| Crystal | Symmetry | lab value | Method | ΔH_f [eV per atom] |
|---|---|---|---|---|
| orthorhombic B₂GdIr₂ | Fddd | - | r2SCAN | -0.82 |
| tetragonal CoGdP | I4₁md | - | r2SCAN | -1.04 |
| Tl2AlF5 | P4/mmm | - | r2SCAN | -2.88 |
| NbS4 | P-1 | - | HSEsol | -0.77 |
| tetragonal B₄Fe₄Y | P4₂/n | - | r2SCAN | -0.35 |
| Cs3Pb3BiSb2 | P3m1 | - | r2SCAN | -0.43 |
| tetragonal Cu₃SbSe₄ | I4̄2m | formation enthalpy -178.6 kJ/mol, or -0.2314 eV/atom (powder, 298 K, EMF) | r2SCAN+rVV10 | -0.22 |
| rhombohedral InTe₂Y | R3̄m | - | HSE06 | -1.15 |
| Cs4FeO2I2 | Immm | - | r2SCAN+rVV10 | -1.52 |
| monoclinic Cr₂CuF₈ | P2₁/c | - | r2SCAN+U | -2.69 |
| monoclinic CuFeNa₂O₄ | C2/m | - | PBE+U | -1.42 |
| cubic CdHg₃ | Fm3̄m | - | r2SCAN | 0.03 |